Formula, Symmetry, Case, experiment, Theory, Remark, Result
CrRu2ZnGa, "Pmmn, orthorhombic", superlattice with 2/2 periodicity, -, r2SCAN, -, mass per unit volume 9.648 g/cm³; average nearest-neighbor distance ⟨d_NN⟩ 2.569 Å; lattice parameter a 3.000 Å; lattice constant b 14.85 Å; cell parameter along the c axis 6.015 Å; average distance from Zn to its 12 nearest neighbors 2.716 Å
Ta5Cu, "P4/mmm, tetragonal", -, -, HSE06, -, theoretical E_g 0.00 eV
TiV2Mo, "Immm, orthorhombic", -, -, PET-OMat-S (machine-learned potential), -, bulk elastic modulus 160 GPa
Pd6SeS, C2/m, 2 + 2 superlattice, -, HISS, -, theoretical E_g 0.00 eV
NdPt2Ge2, I4/mmm, -, -, MACE-MPA-0 (machine-learned potential), -, atomic volume 19.2 A^3/atom
HfTiWAl2Ga, Cm, 1 + 1 superlattice, -, r2SCAN, -, mass per unit volume 8.878 g/cm³; average nearest-neighbor distance ⟨d_NN⟩ 2.730 Å; lattice parameter a 8.924 Å; lattice constant b 5.191 Å; cell parameter along the c axis 5.237 Å; β angle of the conventional unit cell 124.6 °
BiSbNb2O8, "Cm, monoclinic", superlattice with 1/1 periodicity, -, MS0, doubtful, reciprocal of the direction-averaged inverse hole effective mass 2.590 mₑ
LaAu4In, "F-43m, cubic", -, -, PET-OMat-S (machine-learned potential), -, VRH Poisson's ratio 0.427; aggregate compressional wave velocity V_P 2.939 km/s; S-wave velocity of the polycrystalline material 1.051 km/s; θ_D from elastic constants 127.4 K
ScCoC2, Amm2, -, -, r2SCAN, -, θ_D from elastic constants 685.7 K
MoP, "P63/mmc, hexagonal", -, "MoP (P-6m2): band gap = 0 eV (a metal, no gap)", r2SCAN+rVV10, -, theoretical E_g 0.00 eV
Ba4ZnCd, P4/nmm, 2 + 2 superlattice, -, r2SCAN, -, "near-Fermi-level density of states (DOS, window half-width ≈ 0.4 eV) 0.950 states/eV per atom"
Ca2Ni3CuGe2, P3m1, -, -, SevenNet-0 (machine-learned potential), -, elastic constant C44 14.47 GPa; maximum zone-centre phonon frequency ω_max of the modelled cell 262.6 cm-1; VRH Poisson's ratio 0.293; aggregate compressional wave velocity V_P 4.309 km/s; S-wave velocity of the polycrystalline material 2.331 km/s; θ_D from elastic constants 295.4 K